First-principles data

compound & space group & method & result & experiment \\
\hline
GdTl & P4/mmm & r2SCAN meta-GGA & largest atomic moment 7.45 μB; magnetisation 0.00 T; size of the spin polarisation at Fermi level 0.0 %; lead of parallel spins over the best other order -37 meV per magnetic atom & - \\
MgMnNi4 & #216 & r2SCAN meta-GGA & largest atomic moment 4.01 μB; magnetisation 0.95 T; size of the spin polarisation at Fermi level 56 %; lead of parallel spins over the best other order 32 meV per magnetic atom & - \\
Sr$_{2}$MnRuO$_{6}$ & P4/m, tetragonal & r2SCAN meta-GGA & largest atomic moment 2.97 μB; magnetisation 0.10 T; size of the spin polarisation at Fermi level 100 %; lead of parallel spins over the best other order -31 meV per magnetic atom & - \\
TcAl$_{2}$ & Cmcm, orthorhombic & r2SCAN meta-GGA & largest atomic moment 0.42 μB; magnetisation 0.00 T; size of the spin polarisation at Fermi level 0.0 %; lead of parallel spins over the best other order -16 meV per magnetic atom & - \\
Fe$_{2}$HfN$_{3}$ & R3m, rhombohedral & r2SCAN meta-GGA & largest atomic moment 3.24 μB; magnetisation 0.00 T; size of the spin polarisation at Fermi level 0.0 % & - \\
Cs2BaEuCl6 & P21/c & DFT (PBE) & largest atomic moment 6.84 μB; magnetisation 0.21 T; lead of parallel spins over the best other order 0.0 meV per magnetic atom & - \\
CoV$_{2}$O$_{6}$ & I4/mmm, tetragonal & r2SCAN+U & largest atomic moment 2.48 μB; magnetisation 0.00 T; lead of parallel spins over the best other order -14 meV per magnetic atom & CoV2O6 (C2/m): ordered moment 4.77 μB (for Co, 4 K, neutron powder diffraction); CoV2O6 (P-1): saturation moment per atom 0.3222 μB (powder, in a saturating field, 2 K, magnetisation isotherm) \\
La2MgReO6 & P21/c & r2SCAN meta-GGA & largest atomic moment 1.39 μB; magnetisation 0.00 T; lead of parallel spins over the best other order -15 meV per magnetic atom & - \\